Simulation summary

* TlGaSeTe (space group C2, No. 5), shear strain of +1.12% between the [100] and [010] directions: PBE0@PBE computed E_g (direct) 1.613 eV
* ReTe2 (space group Pa-3): DFT-PBE (remark: doubtful: it includes the strain energy of another functional's geometry) E_f 0.35 eV/atom
* Pb2ZrSnO6 (space group Amm2): DFT-r2SCAN a-axis lattice constant 8.205 Å, lattice parameter b 5.858 Å, lattice parameter c 5.937 Å, theoretical density 8.384 g cm⁻³, average nearest-neighbor distance 2.105 Å, shortest O–X distance (X in the first shell) 2.017 Å
* Ba2La2MnO6 (space group I4/mmm, No. 139): DFT-r2SCAN (remark: doubtful) D(E) averaged from about 0.4 eV below to about 0.4 eV above E_F 0.130 states/eV per atom, spin polarization ratio near the Fermi energy 24.75 %
* ZnHgBr4, sheet, +1.2% biaxial strain in its plane: DFT-PBE hole conductivity effective mass (directional harmonic mean) 0.919 mₑ, strain energy 1.603 meV/atom, mean in-plane stress (σ_xx + σ_yy)/2 (negative in compression) 0.459 N/m
* HfTi2VO8 (space group P-4m2, No. 115): optB88-vdW (remark: doubtful: it includes the strain energy of another functional's geometry) E_f -3.41 eV/atom
* AgNiSeTe (space group R3m, No. 160), under 12 GPa: AM05 volume per atom 17.1 Å³ per atom
* MgLu2S4 thiospinel, +3.6% equibiaxial strain in (001), other strain components zero: DFT-PBEsol average nearest-neighbor distance 2.590 Å, shortest Mg–X distance (X in the first shell) 2.552 Å, longest Mg–X distance (X = first-shell neighbor) 2.552 Å
* GaS (space group R3m, No. 160), +3.6% strain applied along the [0001] axis: PBE0@PBE computed E_g (direct) 3.441 eV [experiment: unstrained GaS (P63/mmc): smallest direct gap = 2.79 eV (powder, diffuse reflectance)]
* Sn3SiGe4 (space group P3m1, No. 156): PBEsol+D3(BJ) (remark: doubtful: it includes the strain energy of another functional's geometry) E_f 0.07 eV/atom
* BaZnCO3F2 (space group P6_3/m, No. 176), biaxial ε_∥ = -1.5%, (10-10) plane: vdW-DF2 computed E_gap 5.42 eV
* Sn3HfZr2O9 (space group Cmmm, No. 65): HSE06@PBE computed E_gap 2.66 eV